Simulation summary

At the HSE06+D3 level, C2H4FNS (space group No. 2) (under an applied pressure of 3 GPa) shows a lattice constant a of 4.906 Å, a lattice constant b of 5.622 Å, a lattice constant c of 6.888 Å, a density of 1.784 g/cm³, a mean distance to the nearest neighbour of 1.186 Å and a longest distance from H to its first shell of neighbours of 1.092 Å. According to MACE-MPA-0 (machine-learned potential), Hf2TaFe4Ge4 (hafnium tantalum iron germanide) (space group No. 71) has a shear modulus (Hill average) of 71.77 GPa, a Young's modulus (Hill average) of 190.1 GPa, a Poisson's ratio (Hill average) of 0.324, a longitudinal speed of sound in a polycrystal of 5.049 km/s, a transverse speed of sound in a polycrystal of 2.576 km/s and an elastic Debye temperature of 351.0 K. At the HSE06 level, WPO4 (space group Cmcm) (at 15 GPa) (remark: doubtful: a missing or small moment may come from starting with too little spin, or none) shows a theoretical band gap of 0.00 eV. At the revM11 level, BeHgSiSe4 (space group No. 82) shows a theoretical smallest direct gap of 6.483 eV. According to sX-LDA, silver antimony telluride (space group No. 38) (remark: doubtful: it includes the strain energy of another functional's geometry) has an energy relative to the Cmmm structure of 36.22 meV/atom. According to SevenNet-l3i5 (machine-learned potential), Li2TlNbO4 (lithium thallium niobium oxide) (space group No. 121) has a bulk modulus of 44 GPa. According to r2SCAN, NiAg2CuO4 (space group P2/m) (+1% biaxial strain in the (001) plane) has a volume of 11.7 Å³ per atom. At the r2SCAN level, cobalt metaphosphate (space group No. 162) (lattice fixed to that of CoAs2O6) shows a magnetic moment of 0.33 μB per atom. According to LDA, FeAu (space group P4/mmm) (remark: doubtful) has a mean Fermi velocity of 3.234 10⁵ m/s. At the PBEsol level, rhombohedral KNbO3 (space group R3m) (-2% biaxial strain in the (10-10) plane) shows an energy relative to the unstrained cell of 7.951 meV/atom and a mean in-plane stress, positive in tension of -5.492 GPa. At the r2SCAN level, Rh6PdCu intermetallic (space group No. 12) (+0.75% (001) biaxial strain) shows a volume of 13.7 Å³ per atom. At the vdW-DF2 level, CoRuP2 (cobalt ruthenium phosphide) (space group No. 11) shows a density of states within about 0.2 eV of the Fermi level of 0.358 states/eV per atom. At the HSE06+D3 level, AgGaP2Se6 (space group No. 163) (-1% (0001) biaxial strain) shows a theoretical smallest direct gap of 1.585 eV. In the lab, unstrained AgGaP2Se6 (α, orthorhombic, Pbca) shows a band gap of 2.6 eV. At the revM06 level, AgCd2InS4 (space group I-42m) shows a theoretical smallest direct gap of 3.155 eV. According to PBEsol, MnIrCoGe (manganese iridium cobalt germanide) (space group No. 216) has a lowest optical phonon at the zone centre (negative if imaginary) of 180.4 cm⁻¹. At the r2SCAN level, Ta4CrFe3 intermetallic (space group No. 139) (I4/mmm site ordering, fraction of unlike pairs = 42%) (remark: doubtful) shows an energy relative to the P4/mmm order of 5.708 meV/atom. According to rev-vdW-DF2, Hf2NbSe6 (hafnium niobium selenide) (space group No. 12) has a formation energy of -1.14 eV per atom. According to PBEsol, IrCuO4 (iridium copper oxide) (space group No. 109) has a lowest optical phonon at the zone centre (negative if imaginary) of 123.5 cm⁻¹. At the PET-OMat-S (machine-learned potential) level, Co6Pt2SiGe3 (space group No. 156) shows a shear modulus (Hill average) of 29.52 GPa, a Young's modulus (Hill average) of 83.29 GPa, an elastic constant C11 of 256.5 GPa, an elastic constant C12 of 210.2 GPa, an elastic constant C13 of 119.4 GPa and an elastic constant C33 of 142.5 GPa. According to MACE-MPA-0 (machine-learned potential), Pb3CdSe4 (space group I4/mmm) has a lowest optical phonon at the zone centre (negative if imaginary) of -33.84 cm⁻¹. According to HSE06, Ag (space group Fm-3m) (+0.75% biaxial strain in the (110) plane) has a volume of 17.8 Å³ per atom. As measured, unstrained Ag (Fm-3m) has a volume of 17.06 Å³/atom (diffraction). According to PBEsol, nickeline (nickel arsenide) has a volume of 13.9 Å³ per atom. Experimentally, it has a volume of 14.07 Å³/atom (diffraction). According to B3PW91, BaTi2O5 (space group Pnma) (-0.75% biaxial strain in the (100) plane) has a theoretical band gap of 4.75 eV. Experimentally, unstrained BaTi2O5 (C2) has a band gap of 3.4 eV (single crystal, optical absorption edge). According to HSE06, Mo5Ag2 intermetallic (space group No. 12) (remark: doubtful: it includes the strain energy of another functional's geometry) has a formation energy of 0.56 eV per atom. At the PBEsol level, TiMnCo4 intermetallic (space group No. 216) shows a magnetic moment of 1.29 μB per atom. According to PBEsol+U, Sc2VPO8 (space group No. 119) (under an applied pressure of 6 GPa) has a hole mass (harmonic mean over directions) of 4.856 m_e. According to r2SCAN, Y6AsP4Bi (space group No. 12) (uniaxial [001] strain of +1.6%) has a lattice constant a of 7.103 Å, a lattice constant b of 12.31 Å, a lattice constant c of 7.233 Å, a density of 5.258 g/cm³, a mean distance to the nearest neighbour of 2.837 Å and a shortest distance from Y to its first shell of neighbours of 2.795 Å. According to HSE06, Sr3Mg3SeTeS4 (space group No. 5) has a density of 3.818 g/cm³, a mean distance to the nearest neighbour of 2.754 Å, a lattice constant a of 7.105 Å, a lattice constant b of 12.27 Å, a lattice constant c of 13.60 Å and a β of the conventional cell of 100.0 °. According to r2SCAN, SrTiN2O8 (space group No. 15) ((100) plane strained biaxially by -3.6%, remaining dimensions unchanged) has a mean distance to the nearest neighbour of 1.487 Å, a shortest distance from Sr to its first shell of neighbours of 2.449 Å and a longest distance from Sr to its first shell of neighbours of 2.683 Å. At the HSE06 level, HTT La2NiO4 shows a formation energy of -2.91 eV per atom. At the r2SCAN level, VNiSi (vanadium nickel silicide) (space group No. 62) shows a longest distance from V to its first shell of neighbours of 3.216 Å. According to r²SCAN-L, AlGa4PAs4 (space group No. 160) (remark: doubtful: it includes the strain energy of another functional's geometry) has a formation energy of -0.46 eV per atom.